According to DFT-HSE06, Ga5SbAs4 (I-4m2) has a ΔEf of -0.4 eV atom⁻¹. According to DFT-r2SCAN, Pd4NiAu (P4/mmm, tetragonal) has a speed of sound (shear waves, polycrystal) of 2.037 km/s and a Debye temperature (elastic) of 279.0 K. At the DD-r2SCANH level, Bi2O2Se (I4/mmm, tetragonal) shows a theoretical bandgap energy of 1.2 eV. According to SevenNet-0 (machine-learned potential), MgSc2SiO6 (R3, rhombohedral) has an isotropic shear modulus μ (Hill approximation) of 86.55 GPa, a Young's modulus (Voigt–Reuss–Hill average) of 222.3 GPa, an elastic stiffness coefficient c11 of 333.9 GPa, an elastic stiffness coefficient c12 of 156.5 GPa, an elastic stiffness coefficient c13 of 94.71 GPa and an elastic stiffness coefficient c33 of 231.3 GPa. At the DFT-r2SCAN level, InGa5B2P8 (R3m, rhombohedral) (on the lattice of InGa5B2As8) shows a lowest zone-centre optic mode frequency (negative when imaginary) of 40.50 cm-1. According to DD-PBE0, BaSrCdMoO6 (F-43m, cubic) has a theoretical bandgap energy of 4.1 eV. At the HSEsol+SOC level, Sc3Zn2Ga (P-3m1) (+0.8% biaxial strain in the (0001) plane) shows an average DOS within approximately ±0.2 eV of the Fermi level of 0.505 states/eV per atom, a ΔE vs. the undeformed cell of 1.737 meV/atom and a mean in-plane stress σ∥ (positive = tensile) of 1.740 GPa. According to DFT-r2SCAN, LaGaF6 (R-3) (remark: doubtful: the cell's symmetry or starting geometry may have kept it from a lower structure) has a volume per atom of 19 Å³ per atom. According to DFT-PBEsol, NaBaAgSnSe4 (I-4, tetragonal) has a mh* (harmonic average over directions) of 0.988 m_e. At the HSEsol level, CaCu5-type SrPt5 shows a lowest zone-centre optic mode frequency (negative when imaginary) of 64.19 cm-1. At the DFT (LDA) level, Ca2MgRh2 (Immm, orthorhombic) shows an average DOS within approximately ±0.2 eV of the Fermi level of 0.515 states/eV per atom. According to DFT-PBEsol, Mg2SiO4 (Fddd) has a volume per atom of 10 Å³ per atom. In the lab, Mg2SiO4 (Pnma) shows a volume of 10.37 Å³/atom (298 K, diffraction).